r2SCAN meta-GGA gives lead substituting for germanium in Zr4Co7Ge6 [No. 229] (1/12 substitution) a substitution energy E_sub of 2.20 eV. HSE06 hybrid DFT predicts that Ti3VC2N2 [Cm] (remark: doubtful: it includes the strain energy of another functional's geometry) has a formation enthalpy of -1.30 eV/atom. GAM gives W2Ru2Cu3Ni [No. 69] a calculated band gap of 0.00 eV. r2SCAN+D3(BJ) predicts that a sheet of In2Sb2S3Te3 [Pm] (2 layers) (remark: doubtful) has a work function of 5.20 eV. r2SCAN+SOC gives Mg substituting for Li (7-fold site) in Li3CeSb2 [P-3m1] (1 in 27) (remark: doubtful: the moment doesn't fit the electron count, so bands are partly filled on this k-mesh) a total spin moment ms of the cell of 9.178 μB, a maximum local spin moment of 1.017 μB and a maximum magnitude of the site-projected orbital moment of 0.214 μB. DFT (PBEsol) predicts that a slab cut parallel to the (110) plane of SrTcO3 (thickness t ≈ 10 Å (ordered-cell indices)) has an IP of 3.71 eV. PBEsol+D3(BJ) gives antimony substituting for zinc (next to 2 S and 2 Se) in Cd2Zn3S2Se3 [No. 44] (1/9 substitution) (remark: doubtful: the moment doesn't fit the electron count, so bands are partly filled on this k-mesh) a total spin moment ms of the cell of 0.816 μB and a maximum local spin moment of 0.186 μB. MGGAC gives a (010) film of AgOF (about 10 Å thick (on the ordered crystal's own axes)) (remark: doubtful: the cell's symmetry or starting geometry may have kept it from a lower structure) an IP of 5.87 eV. r2SCAN+SOC predicts that Hf substituting for Zr (8-fold site) in Zr5Ir3 [P63/mcm] (1 in 20) has an electronic DOS in a window of about ±0.4 eV centered on the Fermi energy of 0.818 states/eV per atom. MACE-MPA-0 (machine-learned potential) gives FePt4Zn [No. 123] a shear modulus (VRH average) of 77.11 GPa, a polycrystalline Young's modulus (Hill) of 206.7 GPa, a stiffness matrix element C11 of 361.7 GPa, a stiffness matrix element C12 of 108.7 GPa, a stiffness matrix element C13 of 176.2 GPa and a stiffness matrix element C33 of 295.8 GPa. HSE06 hybrid DFT gives LaAuS2 [C2/m] a calculated band gap of 2.53 eV. N12 predicts that nitrogen substituting for oxygen in barium iron niobate [No. 225] (1/24 substitution) (remark: not the ground state; doubtful: it includes the strain energy of another functional's geometry) has a substitution energy E_sub of 4.25 eV. r2SCAN meta-GGA predicts that YPdAuAg [No. 119] has a calculated band gap of 0.00 eV. r2SCAN meta-GGA gives TaNi3 [No. 194] a cell volume per atom of 12.0 Å3/atom. Measurements on TaNi3 (Pmmn) find a volume of 12.22 Å³/atom (diffraction). r2SCAN meta-GGA predicts that Cr substituting for V in CaMn3V4O12 [Im-3] (1 in 8) has a cell length a of 7.373 Å, an avg. dopant–NN distance (6 neighbors) of 1.976 Å and a relative change in volume per atom of -0.021 %. HSE06 hybrid DFT gives a (100) slab of V5Au [No. 65] (6.5 Å thick) a calculated band gap of 0.00 eV. r2SCAN+rVV10 gives a (001) slab of PdNi4S8 [No. 216] (4.7 Å thick) a surface formation energy of 0.52 J m⁻². vdW-DF-C09 predicts that a neutral boron interstitial defect in Pt5ZnAs [No. 123] (28 atoms per supercell, pure elements as reference) (remark: doubtful: it includes the strain energy of another functional's geometry) has a defect formation energy of 0.37 eV. r2SCAN meta-GGA gives neutral antisite zinc on the titanium sublattice in Ti2ZnAl3 [No. 194] (cell size N_atoms = 36) an average outward displacement of the defect's nearest neighbors of 0.030 Å and a largest atomic shift in the host crystal of 0.075 Å. HSE06 hybrid DFT gives Be substituting for Al (4-fold site) in Ca2Al2O5 [Ima2] (1 in 8) a calculated largest energy gap near the Fermi level of 5.409 eV and a calculated highest occupied to lowest unoccupied eigenvalue gap of 0.000 eV. DFT (PBEsol) gives iron substituting for copper (site 1 of 4) in Mg3ZrCu8 [No. 156] (1/24 substitution) a substitution energy E_sub of 0.97 eV. DD-r2SCANH gives tungsten substituting for aluminum in CaTi2O4-type magnesium aluminate (1/12 substitution) (remark: doubtful) a calculated largest energy gap near the Fermi level of 4.871 eV. r2SCAN+D3(BJ) gives Mg19Sn2In3 [P1] (close pair) (remark: doubtful) a pair binding energy (negative = bound) of 0.187 eV. BEEF-vdW gives the (001) surface of WNiSi [Pnma] (13.9 Å film) an electronic DOS in a window of about ±0.2 eV centered on the Fermi energy of 0.589 states/eV per atom.